crystal; symmetry; case; theory; average volume per atom [Å^3/atom]; lab value
CdAlPS; R3m, #160; -; LDA; 21.6; -
Ba2Ag4Sn3Bi; P-4m2, #115; -; r2SCAN; 27.5; -
DyAuPd4; F-43m, #216; -; r2SCAN; 17.3; -
PbZnSeTe; P2/m, #10; -; SOGGA; 25.0; -
CsCl-type AgLa; Pm-3m, #221; -; optB88-vdW; 27.3; volume = 26.58 Å³/atom (diffraction)
Pb3Sn2SSe4; R3m, #160; -; PBEsol; 27.0; -
AgGaO2; Pna21; -0.5% biaxial strain in the (100) plane; PET-OMat-S (machine-learned potential); 14.2; unstrained AgGaO2 (Pna21): volume = 13.59 Å³/atom (293 K, diffraction)
Hf7Ni6; R-3m, #166; -; SevenNet-l3i5 (machine-learned potential); 16.5; -